DFT results

OFR2 run on TaTiNbW4Cr (R-3m), R-3m site ordering, fraction of unlike pairs = 0% finished: electronic density of states near the Fermi level (within about 0.4 eV) = 0.844 states/eV per atom
r2SCAN run on TaMnIr2 (Pmmm) (remark: not the ground state) finished: electronic density of states near the Fermi level (within about 0.4 eV) = 0.589 states/eV per atom, spin polarization near the Fermi level = 0.46 %, largest single-site spin moment (m_max) = 3.162 μ_B
HSE06 run on CaIrIn (Pnma) finished: electronic density of states near the Fermi level (within about 0.4 eV) = 0.391 states/eV per atom, G_Hill = 27.83 GPa, Young's modulus E in the Hill approximation = 75.51 GPa, Hill-averaged Poisson ratio = 0.357, longitudinal wave velocity of the polycrystalline aggregate = 3.772 km/s, polycrystalline transverse sound velocity = 1.781 km/s
PBEsol run on Hf6SnBi2 (P-62m), P-62m site ordering, fraction of unlike pairs = 50% finished: electronic density of states near the Fermi level (within about 0.4 eV) = 0.590 states/eV per atom
PBEsol run on VAu4 (C2/m), -0.8% biaxial strain in the (001) plane finished: electronic density of states near the Fermi level (within about 0.4 eV) = 0.760 states/eV per atom, largest single-site spin moment (m_max) = 2.002 μ_B, strain energy = 1.211 meV per atom, mean in-plane stress σ∥ (positive = tensile) = -1.571 GPa [experiment: unstrained VAu4 (I4/m): ordered moment 1 μB (for V, pulsed-field magnetization)]
HSE12s run on NiAg2Cu2Ir2 (P1), Cm site ordering, fraction of unlike pairs = 46% (remark: doubtful: the average over energy may be far from the value at the Fermi level itself, and can even change the other way) finished: electronic density of states near the Fermi level (within about 0.4 eV) = 0.510 states/eV per atom
LDA run on TaW2Mo5 (P42/mmc) finished: electronic density of states near the Fermi level (within about 0.4 eV) = 0.506 states/eV per atom
optPBE-vdW run on Mg3Pb3Cu4In4 (Cm), Cm site ordering, fraction of unlike pairs = 88% finished: electronic density of states near the Fermi level (within about 0.4 eV) = 0.353 states/eV per atom
PBEsol run on HfV8Mo2W (P3m1), at a pressure of 10 GPa finished: electronic density of states near the Fermi level (within about 0.4 eV) = 0.759 states/eV per atom
PBEsol run on Ir2NiCuAl2 (P4mm), uniaxially strained by -1.2% along [110] finished: electronic density of states near the Fermi level (within about 0.4 eV) = 0.545 states/eV per atom, strain energy = 1.833 meV per atom, stress along the uniaxial loading direction (positive for tension) = -3.574 GPa
PBEsol run on Sc4Rh8Zn2InGa (I4/mmm) finished: electronic density of states near the Fermi level (within about 0.4 eV) = 0.341 states/eV per atom
optB88-vdW run on Ga2Al6N4Sb3As (Cm), uniaxial [010] strain of +4.5%, laterally clamped finished: electronic density of states near the Fermi level (within about 0.4 eV) = 0.168 states/eV per atom
PBEsol run on Ni5AgIn9 (P31m) finished: electronic density of states near the Fermi level (within about 0.4 eV) = 0.304 states/eV per atom
v2-sregTM run on Ta2Sn2S7Se (P3m1), at a pressure of 1 GPa finished: electronic density of states near the Fermi level (within about 0.4 eV) = 0.330 states/eV per atom
HSE12s run on CoRuAg16 (C2/m) finished: electronic density of states near the Fermi level (within about 0.4 eV) = 0.256 states/eV per atom, spin polarization near the Fermi level = -9.85 %, largest single-site spin moment (m_max) = 2.042 μ_B
HISS run on Sb2CrO2S3 (I4/mmm), nonmagnetic calculation finished: electronic density of states near the Fermi level (within about 0.4 eV) = 0.228 states/eV per atom
r2SCAN run on U4Te3O4 (I4/mmm), uniaxially strained by +4.5% along [001] (remark: doubtful) finished: electronic density of states near the Fermi level (within about 0.4 eV) = 0.929 states/eV per atom, spin polarization near the Fermi level = 99.14 %
r2SCAN run on Pb3Cd3S2Te4 (P4mm) finished: electronic density of states near the Fermi level (within about 0.4 eV) = 0.195 states/eV per atom
HISS run on CaNi2Pd2Al6 (Amm2), constrained to the CaNi2Pd2Ga6 lattice finished: electronic density of states near the Fermi level (within about 0.4 eV) = 0.298 states/eV per atom
PBEsol+SOC run on ZrCu4Al8 (I4/mmm) finished: electronic density of states near the Fermi level (within about 0.4 eV) = 0.346 states/eV per atom
rMS-RPBEl run on Mn3IrRhS8 (Cm), at a pressure of 4 GPa finished: electronic density of states near the Fermi level (within about 0.4 eV) = 0.246 states/eV per atom, spin polarization near the Fermi level = 24.88 %, largest single-site spin moment (m_max) = 4.129 μ_B
r2SCAN run on NbTe2 (P63/mmc), (0001) biaxial strain, ε = +2% finished: electronic density of states near the Fermi level (within about 0.4 eV) = 0.662 states/eV per atom
PBEsol run on Hf2TiVO8 (Immm) (remark: doubtful) finished: electronic density of states near the Fermi level (within about 0.4 eV) = 0.285 states/eV per atom
r2SCAN run on CoCu4Al7 (Cmm2), at 16 GPa finished: electronic density of states near the Fermi level (within about 0.4 eV) = 0.344 states/eV per atom